DFT results

Task: estimate the DFT-PBEsol result for Al_Si (site 1 of 8) in SnSi2 (tin silicide) (space group P3m1) (doped with 4.17% aluminum).
Answer: cell length a 4.104 Å, c-axis length 20.25 Å, average distance from the dopant site to its 4 nearest neighbors 2.555 Å and per-atom volume change ΔV/V0 0.423 %

Q: What does DFT-PBEsol give for B20 CrSi?
A: The cell length a is 4.547 Å, the D_calc is 5.657 g/cm3, the average distance from each atom to its closest neighbor is 2.285 Å and the shortest interatomic distance is 2.285 Å.
Experimentally, CrSi (P213) has a = 4.629 Å (cubic B20, X-ray diffraction) and a density of 5.43 g/cm³ (pycnometry).

Task: estimate the DFT-PBEsol result for S substituting for N (next to 3 Zr) in Zr3Si3N8 (space group R3) (6.25% S).
Answer: cell length a 9.378 Å, c-axis length 6.687 Å, average distance from the dopant site to its 3 nearest neighbors 2.462 Å and per-atom volume change ΔV/V0 4.001 %

Task: estimate the DFT-PBEsol result for Sr2HfZrO6 (space group P4/mcc).
Answer: cell length a 5.726 Å, c-axis length 8.290 Å, D_calc 6.609 g/cm3, average distance from each atom to its closest neighbor 2.174 Å and average distance from Hf to its 6 nearest neighbors 2.068 Å

Q: What does DFT-r2SCAN give for N_C in rock-salt TiC (1 in every 16 substituted)?
A: The cell length a is 4.327 Å, the average distance from the dopant site to its 6 nearest neighbors is 2.163 Å and the per-atom volume change ΔV/V0 is -0.417 %.

Task: estimate the DFT-r2SCAN result for Fe_Ir in ThIr3B2 (thorium iridium boride) (space group P6/mmm) (1 in every 18 substituted).
Answer: cell length a 5.453 Å, c-axis length 3.219 Å, average distance from the dopant site to its 4 nearest neighbors 2.183 Å and per-atom volume change ΔV/V0 -0.885 %

Task: estimate the DFT-PBEsol result for Y_Zr (site 2 of 2) in HfZr3O8 (hafnium zirconium oxide) (space group Pmm2) (1 in every 6 substituted).
Answer: cell length a 3.612 Å, lattice constant b 7.245 Å, c-axis length 5.159 Å, average distance from the dopant site to its 4 nearest neighbors 2.239 Å and per-atom volume change ΔV/V0 2.094 %

Task: estimate the DFT-PBEsol result for AuCu3Sn4 intermetallic (space group P-3m1).
Answer: cell length a 4.175 Å, c-axis length 10.23 Å, D_calc 9.271 g/cm3, average distance from each atom to its closest neighbor 2.605 Å and shortest interatomic distance 2.468 Å

Q: What does DFT-PBEsol give for RuCoCu2 intermetallic (space group P3m1)?
A: The cell length a is 2.573 Å, the c-axis length is 8.222 Å, the D_calc is 10.11 g/cm3, the average distance from each atom to its closest neighbor is 2.491 Å and the shortest interatomic distance is 2.463 Å.

Task: estimate the DFT-PBEsol result for a two-dimensional crystal of GeSb2SeTe3.
Answer: cell length a 4.142 Å and thickness t measured between outermost atomic centres 10.63 Å

Q: What does DFT-PBE give for In2CS (space group R3m)?
A: The cell length a is 3.849 Å and the c-axis length is 20.17 Å.

Task: estimate the DFT-PBEsol result for Ti_Hf in HfMo2 intermetallic (space group Fd-3m) (1 in every 8 substituted).
Answer: cell length a 7.476 Å, average distance from the dopant site to its 16 nearest neighbors 3.122 Å and per-atom volume change ΔV/V0 -0.752 %

Task: estimate the r²SCAN+D3(BJ) result for Mo2W2Se3Te5 (space group Pm).
Answer: cell length a 6.140 Å, lattice constant b 3.420 Å, c-axis length 13.73 Å and lattice parameter β (conventional cell) 91.32 °

Task: estimate the DFT-PBE result for Hf_Lu in LaLuO3 (lanthanum lutetium oxide) (space group P3m1) (1 in every 6 substituted).
Answer: cell length a 3.760 Å, c-axis length 6.008 Å, average distance from the dopant site to its 4 nearest neighbors 2.035 Å and per-atom volume change ΔV/V0 -0.026 %

Task: estimate the DFT-PBE result for LaMn2Si2 (space group I4/mmm).
Answer: cell length a 4.009 Å and c-axis length 10.65 Å
As measured, it has a = 4.108, c = 10.685 Å (diffraction).

Task: estimate the DFT-PBEsol result for As substituting for Si (site 2 of 3) in Ge7Si3 (space group Cm) (1 in 9).
Answer: cell length a 6.922 Å, lattice constant b 3.989 Å, c-axis length 16.27 Å, average distance from the dopant site to its 4 nearest neighbors 2.511 Å and per-atom volume change ΔV/V0 1.014 %